{"compound": "TiRbPBr2", "space_group": "P-6m2, No. 187", "method": "DFT-PBEsol", "bulk modulus B [GPa]": 40}
{"compound": "(1 0 0)-oriented In3Sc2YN6 surface", "space_group": "C2/m, No. 12", "system": "7.0 Å thick film", "method": "DFT-r2SCAN", "surface energy per unit area [J/m²]": 1.2}
{"compound": "Zn3S2Se", "space_group": "Cm, No. 8", "system": "chlorine atom occupying a selenium lattice site (site 2 of 2), 1 out of 6", "method": "DFT-PBE", "substitution energy [eV]": 1.2}
{"compound": "MoSSe", "space_group": "Pnma, No. 62", "system": "2D sheet, 2 monolayers", "method": "r²SCAN+D3(BJ)", "calculated band gap Eg [eV]": 1.3, "measured": "MoSSe (P3m1): optical gap 1.78 eV (film, 1 layer, 0 K, photoluminescence of the neutral exciton)"}
{"compound": "AlGaTeO6", "space_group": "P-421m, No. 113", "method": "DFT-r2SCAN", "wavenumber of the lowest-lying optical phonon at the Brillouin zone centre (negative if imaginary) [cm-1]": 136.5}
{"compound": "L12 AuCu3", "space_group": "Pm-3m", "method": "DFT (LDA)", "remark": "doubtful", "Fermi-surface average of vF [10⁵ m/s]": 8.708}
{"compound": "AuNa2", "space_group": "I4/mcm, No. 140", "method": "r²SCAN+SOC", "calculated band gap Eg [eV]": 0.0}
{"compound": "PtCu", "space_group": "P4/mmm, No. 123", "system": "neutral vacancy on the copper sublattice (next to 12 Cu), 24-atom supercell", "method": "DFT-PBE", "average outward displacement of the defect's nearest neighbors [Å]": -0.041, "maximum host-atom displacement [Å]": 0.062}
{"compound": "InHgPt", "space_group": "P42/mmc, No. 131", "method": "DFT-r2SCAN", "remark": "doubtful: it includes the strain energy of another functional's geometry", "ΔHf [eV/atom]": -0.3}
{"compound": "ZrHfS4", "space_group": "C2/m, No. 12", "system": "2D sheet, 1 layer thick", "method": "SevenNet-l3i5+D3(BJ) (machine-learned potential)", "cleavage energy [J/m²]": 0.4}
{"compound": "(0 0 1)-oriented PdCoFe2 surface", "space_group": "Cmcm, No. 63", "system": "4.0 Å thick film", "method": "optB88-vdW", "remark": "doubtful: it includes the strain energy of another functional's geometry", "surface energy per unit area [J/m²]": 2.1}
{"compound": "Cd2MnS3", "space_group": "Imm2", "system": "(010) surface, 12.1 Å film", "method": "DFT-PBE", "maximum site-projected spin moment [μB]": 4.626}
{"compound": "Cd3ZnO4", "space_group": "Pm-3m, No. 221", "method": "DFT-PBE", "remark": "doubtful", "density of states within about 0.4 eV of the Fermi energy [states/eV per atom]": 0.049}
{"compound": "(1 1 0)-oriented PtRu2 surface", "space_group": "C2/m, No. 12", "system": "10.4 Å thick film", "method": "DFT-r2SCAN", "density of states within about 0.2 eV of the Fermi energy [states/eV per atom]": 1.300}
{"compound": "AuMg", "system": "(110) thin film, ≈9 Å thick, Mg → Y substitution at the outermost Mg sites", "method": "DFT-PBEsol", "density of states within about 0.2 eV of the Fermi energy [states/eV per atom]": 0.559}
{"compound": "(11-20)-oriented AlGaP2 surface", "space_group": "P3m1, No. 156", "system": "9.7 Å thick film", "method": "revPBE+D3", "VBM depth below vacuum [eV]": 5.6}
{"compound": "Al5Zn3", "space_group": "P2/m, No. 10", "method": "DFT-PBEsol", "remark": "doubtful: the k-mesh, or the interpolation on it, may be too coarse", "density of states within about 0.4 eV of the Fermi energy [states/eV per atom]": 0.323}
{"compound": "LuLaPt2Bi2", "space_group": "R3m", "system": "Pb substituting for Bi (4-fold site), 25% Pb", "method": "DFT-PBE", "lattice constant a [Å]": 4.793, "cell length c [Å]": 24.02, "avg. dopant–NN distance (4 neighbors) [Å]": 2.893, "relative change in mean atomic volume [%]": 0.205}
{"compound": "LiF2H", "space_group": "R-3m, No. 166", "system": "neutral vacancy on the hydrogen sublattice, biaxial ε∥ = -2%, (0001) plane in the ordered lattice's basis, cell size 32 atoms", "method": "PBE0@PBE", "calculated largest gap near EF [eV]": 6.588, "calculated HOMO-LUMO gap [eV]": 4.500, "net spin magnetisation per cell [μB]": 1, "maximum site-projected spin moment [μB]": 0.363}
{"compound": "CuCo", "space_group": "P63/mmc, No. 194", "method": "MEAM (force field)", "bulk modulus B [GPa]": 197}
{"compound": "CdMgO2", "space_group": "P4/mmm, No. 123", "method": "DFT-PBEsol", "Hill shear modulus [GPa]": 69.55, "Hill-averaged Young's modulus [GPa]": 180.7, "polycrystalline Poisson's ratio ν (Hill average)": 0.299, "polycrystalline longitudinal elastic wave velocity vl [km s⁻¹]": 6.338, "transverse sound velocity vt of the polycrystalline aggregate [km s⁻¹]": 3.392, "elastic-constant Debye temperature TD [K]": 498.5}
{"compound": "(0 0 1)-oriented rutile titanium dioxide surface", "space_group": "P42/mnm, No. 136", "system": "4.4 Å thick film", "method": "DFT-HSE06", "calculated direct band gap [eV]": 3.083, "measured": "bulk TiO2 (rutile, P42/mnm): smallest direct gap 3.2 eV"}
{"compound": "(1 1 0)-oriented chalcopyrite magnesium silicon nitride surface", "system": "4.9 Å thick film", "method": "DFT-PBE", "electron affinity χ [eV]": 3.1}
{"compound": "kesterite ZnAg2SiSe4", "method": "MACE-MPA-0 (machine-learned potential)", "average volume per atom [Å3/atom]": 25}
{"compound": "PdNiPt2Fe2", "space_group": "P1, No. 1", "method": "EAM (force field)", "Hill shear modulus [GPa]": 54.16, "Hill-averaged Young's modulus [GPa]": 149.0, "highest zone-center phonon frequency of the computed cell [cm-1]": 250.2, "mixing energy relative to FePtNi and FePtPd in the Cm structure [meV/atom]": 13.67, "polycrystalline Poisson's ratio ν (Hill average)": 0.376, "polycrystalline longitudinal elastic wave velocity vl [km s⁻¹]": 4.351}
{"compound": "rock-salt lanthanum arsenide", "space_group": "Fm-3m, No. 225", "method": "TPSS", "density of states within about 0.4 eV of the Fermi energy [states/eV per atom]": 0.146}
{"compound": "(0 1 0)-oriented NiPdGe2 surface", "space_group": "P21/m, No. 11", "system": "5.2 Å thick film", "method": "rev-vdW-DF2", "remark": "doubtful: it includes the strain energy of another functional's geometry", "surface energy per unit area [J/m²]": 1.5}
{"compound": "SnPb3S4", "space_group": "P4/mmm, No. 123", "method": "MACE-MPA-0 (machine-learned potential)", "ΔHf [eV/atom]": -0.5}
{"compound": "CdZn5S3Se3", "space_group": "P3m1", "system": "Ga substituting for Zn (site 5 of 5), 5% Ga", "method": "DFT-r2SCAN", "remark": "doubtful: the moment doesn't fit the electron count, so bands are partly filled on this k-mesh", "net spin magnetisation per cell [μB]": 0.556, "maximum site-projected spin moment [μB]": 0.148}
{"compound": "AlTi5SiC3", "space_group": "R3m, No. 160", "system": "neutral vacancy on the carbon sublattice (site 1 of 3), 40-atom cell, chemical potentials of the pure elements", "method": "DFT-PBEsol", "E_form [eV]": 2.4}
{"compound": "(0001)-oriented β-tin nitride surface", "system": "5.2 Å thick film", "method": "DFT-HSE06", "calculated direct band gap [eV]": 0.978, "measured": "bulk Sn3N4 (γ, spinel, Fd-3m): band gap 1.55 eV"}
{"compound": "(11-20)-oriented N-phase sodium niobate surface", "system": "5.5 Å thick film", "method": "DFT-r2SCAN", "surface energy per unit area [J/m²]": 0.8}